monoclinic CuLiK$_4$AsP [Cm]; WC; computed lowest direct band-gap energy E$_{dir}$: 1.132 eV
ZrHg2Sb [I-4m2]; PBEsol; bulk modulus K: 98 GPa
rhombohedral CdAg$_2$AuSc$_4$ [R$\bar{3}$m], +3% strain applied along the [0001] axis; HSE06; electronic DOS in a window of about ±0.2 eV centered on the Fermi energy: 0.551 states/eV per atom
tetragonal Ni$_5$Fe [P4/mmm], ε$_{biax}$ = +2% in the (001) plane; EV93; net spin moment: 1.0 μ_B/atom
trigonal Hg$_3$Be$_3$SeTe$_5$ [P3m1]; r²SCAN (remark: doubtful: the gap is so narrow that the bands may be crossed or inverted); computed lowest direct band-gap energy E$_{dir}$: 0.016 eV
C6H4ClNO [P21], at 1.5 GPa; r2SCAN+D3(BJ); unit cell dimension a: 6.589 Å; unit cell dimension c: 11.23 Å; crystal density: 1.790 g/cc; mean nearest-neighbor separation: 1.199 Å; shortest bond length from H to its first coordination sphere: 1.078 Å; longest H–neighbour distance in the first coordination sphere: 1.081 Å
Sc2TaNbO8 [Pnc2], at 8 GPa; PBEsol; atomic volume: 11 Å^3/atom
tetragonal Zr$_2$CuSb$_3$ [P$\bar{4}$m2]; PBEsol; atomic volume: 21 Å^3/atom [measured: volume 22.51 Å³/atom (diffraction)]